{"compound": "HfZrTi2Se8", "space_group": "C222", "system": "-1.5% biaxial strain in the (010) plane", "method": "PET-OMat-S+D3(BJ) (machine-learned potential)", "volume [Å³/atom]": 22.9}
{"compound": "NbMo3S7Se", "space_group": "Pm", "system": "-1.5% biaxial strain in the (001) plane", "method": "rev-vdW-DF2", "volume [Å³/atom]": 18.0}
{"compound": "purple gold (AuAl2)", "method": "PET-OMat-S (machine-learned potential)", "volume [Å³/atom]": 18.5, "expt.": "volume 18.00 Å³/atom (diffraction)"}
{"compound": "monoclinic CuAlMo2O8", "space_group": "P2, monoclinic", "method": "PET-MAD-S 1.6 (machine-learned potential)", "volume [Å³/atom]": 10.3}
{"compound": "monoclinic Ti4TaW3C4", "space_group": "Cm, monoclinic", "system": "+1% biaxial strain in the (001) plane", "method": "DFT (r2SCAN)", "volume [Å³/atom]": 12.9}
{"compound": "tetragonal ScIn2AlN4", "space_group": "P4mm, tetragonal", "method": "PET-OMAD-S (machine-learned potential)", "volume [Å³/atom]": 11.3}
{"compound": "orthorhombic BiSbSe2I2", "space_group": "Pmn2_1, orthorhombic", "method": "PET-OMat-S+D3(BJ) (machine-learned potential)", "volume [Å³/atom]": 31.3}
{"compound": "LaScO3", "space_group": "P3m1", "system": "at 4 GPa", "method": "DFT (PBE)", "volume [Å³/atom]": 13.7, "expt.": "LaScO3 (Pnma) at ambient pressure: volume 13.31 Å³/atom (diffraction)"}
{"compound": "tetragonal Ba2Zn3As2O2", "space_group": "I4/mmm, tetragonal", "system": "+1.5% biaxial strain in the (100) plane", "method": "PBEsol+D3", "volume [Å³/atom]": 18.6}
{"compound": "cubic HfZrNiAl", "space_group": "F-43m, cubic", "method": "DFT (PBE)", "volume [Å³/atom]": 17.6}
{"compound": "tetragonal Hf2SnSiO8", "space_group": "I-4m2, tetragonal", "system": "+2% biaxial strain in the (001) plane", "method": "DFT (PBE)", "volume [Å³/atom]": 12.4}
{"compound": "trigonal AuNiPdSn", "space_group": "P3m1, trigonal", "method": "DFT (PBEsol)", "volume [Å³/atom]": 17.7}
{"compound": "orthorhombic Sn2CSi5", "space_group": "Cmm2, orthorhombic", "system": "-0.75% uniaxial strain along [010]", "method": "revPBE+D3(BJ)", "volume [Å³/atom]": 19.7}
{"compound": "trigonal Zn2SSe", "space_group": "P3m1, trigonal", "method": "PET-MAD-S 1.6 (machine-learned potential)", "volume [Å³/atom]": 21.2}
{"compound": "L21 Co2MnGa", "method": "DFT-LDA", "volume [Å³/atom]": 10.8}
{"compound": "monoclinic GeSiO4", "space_group": "P2_1, monoclinic", "system": "+0.75% biaxial strain in the (001) plane", "method": "DFT (PBEsol)", "volume [Å³/atom]": 14.8}
{"compound": "orthorhombic Co2FeAl", "space_group": "Cmcm, orthorhombic", "method": "EAM (force field)", "volume [Å³/atom]": 12.2}
{"compound": "trigonal Hf4ZrNbN6", "space_group": "P3m1, trigonal", "method": "PET-OMat-S (machine-learned potential)", "volume [Å³/atom]": 11.6}
{"compound": "hexagonal Ti5Ga4", "space_group": "P6_3/mcm, hexagonal", "method": "DFT (PBEsol)", "volume [Å³/atom]": 15.5, "expt.": "volume 16.21 Å³/atom (diffraction)"}
{"compound": "NbTiO4", "space_group": "Pmn21", "method": "DFT (r2SCAN)", "volume [Å³/atom]": 11.1}
{"compound": "cubic Pb2SSe", "space_group": "Fd-3m, cubic", "method": "DFT (PBE)", "volume [Å³/atom]": 28.5}
{"compound": "orthorhombic WVO4", "space_group": "Pmma, orthorhombic", "system": "+1% uniaxial strain along [100]", "method": "DFT (PBE)", "volume [Å³/atom]": 17.5}
{"compound": "rhombohedral Bi3SbTe6", "space_group": "R3m, rhombohedral", "system": "-0.5% biaxial strain in the (001) plane", "method": "GFN1-xTB (tight binding)", "volume [Å³/atom]": 30.1}
{"compound": "rock salt titanium nitride", "system": "+0.5% uniaxial strain along [110]", "method": "DFT (r2SCAN)", "volume [Å³/atom]": 9.6, "expt.": "unstrained TiN (Fm-3m): volume 9.51 Å³/atom (diffraction)"}
{"compound": "cubic Ta4Ge3C", "space_group": "P-43m, cubic", "method": "DFT (PBE)", "volume [Å³/atom]": 21.5}
{"compound": "tetragonal FePt2Ni", "space_group": "P4/mmm, tetragonal", "method": "EAM (force field)", "volume [Å³/atom]": 12.7}
{"compound": "ZnSnN2", "space_group": "R3m", "method": "r2SCAN+rVV10", "volume [Å³/atom]": 13.5}
{"compound": "rock-salt CsF", "space_group": "Fm-3m", "method": "DFT (PBEsol)", "volume [Å³/atom]": 26.3, "expt.": "volume 27.11 Å³/atom (diffraction)"}
{"compound": "tetragonal W4VN5", "space_group": "I4/m, tetragonal", "system": "at 3 GPa", "method": "MACE-MPA-0 (machine-learned potential)", "volume [Å³/atom]": 10.0}
{"compound": "LiV2O4 spinel", "system": "+0.75% biaxial strain in the (001) plane", "method": "DFT (PBEsol)", "volume [Å³/atom]": 9.7, "expt.": "unstrained LiV2O4 (Fd-3m): volume 10.00 Å³/atom (295 K, diffraction)"}
{"compound": "trigonal NbCrCN", "space_group": "P3m1, trigonal", "system": "+1% biaxial strain in the (11-20) plane", "method": "DFT (PBEsol)", "volume [Å³/atom]": 9.6}
{"compound": "orthorhombic CdSnZn2O4", "space_group": "Imm2, orthorhombic", "system": "at 7.5 GPa", "method": "PBEsol+D3", "volume [Å³/atom]": 12.6}